Simulation summary

## In3GaTe4 [Pm, monoclinic]
PET-MAD-S 1.6+D3(BJ) (machine-learned potential) results
Voigt–Reuss–Hill shear modulus: 14.53 GPa
Young's modulus (Voigt–Reuss–Hill average): 36.67 GPa
Poisson's ratio (Voigt–Reuss–Hill average): 0.262

## CoCu2Al [R3m, rhombohedral]
PBE results
average volume per atom: 12.4 Å³ per atom

## Li2As3 [C2/m, monoclinic]
PBE results
crystallographic density D_x: 3.485 g cm⁻³
average distance from each atom to its closest neighbor: 2.483 Å
cell length a: 6.267 Å
b-axis length: 16.27 Å
length of lattice vector c: 4.873 Å
β (conventional cell): 113.7 deg

## cryolite-type Na3LuF6 [P21/c]
PBEsol results
average volume per atom: 14.0 Å³ per atom

## LiAgO [F-43m, cubic]
r²SCAN results
total-energy difference E − E_R3m: 170.3 meV/atom

## W2SSe3, 2D sheet, +3% uniaxial strain in its plane, at right angles to a shortest lattice vector
HSE06@PBE results
theoretical VBM–CBM gap: 1.92 eV

## dicalcium ruthenate [Cmce, orthorhombic], +2% biaxial strain in the (001) plane
r²SCAN results
maximum first-shell bond length around oxygen: 2.330 Å
out-of-plane strain normal to (001): -2.185 %

## ScAl2BN4 [P3m1, trigonal]
LDA results
remark: doubtful: it includes the strain energy of another functional's geometry
formation energy per atom: -1.42 eV per atom

## orthorhombic perovskite BTO, -2.4% biaxial strain in the (001) plane
PBEsol results
average volume per atom: 12.4 Å³ per atom
experimental value: unstrained BaTiO3 (Amm2): volume 12.85 Å³/atom (diffraction)

## ZnCdP2S6, 2D sheet
HSE06 results
theoretical lowest direct bandgap: 3.587 eV

## ScGaN2 [Cm, monoclinic]
HSE06 results
theoretical VBM–CBM gap: 3.28 eV

## La7Ni3 [P6_3mc, hexagonal], +2% biaxial strain in the (10-10) plane
WC results
density of states within about 0.4 eV of the Fermi energy: 1.173 states/eV per atom